| crystal | space group | case | functional | remark | result | measured |
|---|---|---|---|---|---|---|
| lonsdaleite (C) | P6_3/mmc | - | GW (G₀W₀@PBE) | - | calculated E_g 4.70 eV | C (phase not stated): band gap 5.4 eV |
| rhombohedral ordered AlP0.875As0.125 | R3m | -1.5% (0001) biaxial strain | PBE | - | calculated min. direct gap 2.178 eV | - |
| Zr2InC MAX phase | - | - | MACE-MPA-0 (machine-learned potential) | - | volume 18.4 Å³/atom | - |
| hexagonal aluminum antimonide (AlSb) | P6_3/mmc | - | PET-OMAD-S (machine-learned potential) | - | volume 23.1 Å³/atom | AlSb (F-43m): volume 28.86 Å³/atom (diffraction) |
| ZnSiN2 | P3m1 | - | PET-OMAD-S (machine-learned potential) | - | volume 10.5 Å³/atom | - |
| Janus SnSSe | P3m1 | - | PW91 | doubtful: it includes the strain energy of another functional's geometry | heat of formation -0.34 eV atom⁻¹ | - |
| rhombohedral TeO3 | R-3c | +2.25% shear, axes [0001] and [11-20] | HSE06+D3(BJ) | - | calculated E_g 2.72 eV | unstrained TeO3 (R-3c): band gap 3.1 eV (reanalysis of a published diffuse reflectance spectrum) |
| monoclinic hafnium vanadium nitride (Hf2VN3) | P2/m | biaxially strained by +2.4% in the (001) plane, cell otherwise fixed | PBEsol | - | calculated E_g 0.00 eV | - |
| elpasolite Rb2KInF6 | - | +2.4% (001) biaxial strain | PBE | - | electron effective mass 0.57 m_0 | - |
| rhombohedral palladium gold silver antimonide (PdAuAgSb) | R-3m | at a pressure of 5 GPa | PBE | - | average DOS within approximately ±0.2 eV of the Fermi level 0.307 states/eV per atom | - |
| Cr3Si-type Nb3Pt | - | +2% [110] uniaxial strain, lateral dimensions fixed | PBEsol | - | average DOS within approximately ±0.2 eV of the Fermi level 1.232 states/eV per atom; strain energy E_s 6.285 meV/atom; uniaxial normal stress (compression negative) 6.404 GPa | - |
| cubic Na3AsSe4 | I-43m | - | PBEsol | - | harmonic mean of the directional hole effective masses 0.726 m_0; G_VRH 7.12 GPa; aggregate Young's modulus Y (VRH) 19.35 GPa; elastic stiffness c11 38.54 GPa; elastic stiffness c12 15.20 GPa | - |
| rhombohedral magnesium bismuth titanium oxide (MgBi2TiO6) | R-3 | +3% (0001) biaxial strain | GW (G₀W₀@PBE) | - | calculated min. direct gap 3.859 eV | - |
| cubic PbTiO3 | - | - | r2SCAN | - | heat of formation -2.52 eV atom⁻¹ | PbTiO3 (P4mm): formation enthalpy -1191 kJ/mol (single crystal, 298 K, Knudsen effusion mass spectrometry with DSC heat capacities) |
| chalcopyrite MgSiN2 | - | - | r2SCAN | doubtful: it includes the strain energy of another functional's geometry | heat of formation -1.34 eV atom⁻¹ | - |
| monoclinic Pt3NiGeSi3 | Pm | - | MACE-MPA-0 (machine-learned potential) | - | heat of formation -0.60 eV atom⁻¹ | - |